Simulation summary

| crystal | space group | case | method | remark | work function φ [eV] | experiment |
|---|---|---|---|---|---|---|
| Ni (nickel) | Fm$\bar{3}$m | (557) facet, unreconstructed (111) vicinal | RPBE on rescaled PBEsol geometries | not checked against measurements | 4.68 | Ni (Fm-3m): work function = 5 eV (approximate value, photoelectric) |
| Rh (rhodium) | Fm$\bar{3}$m | (110) facet, non-reconstructed | r²SCAN+rVV10 on rescaled PBEsol geometries | not checked against measurements | 4.63 | work function = 4.8 eV ((110) face) |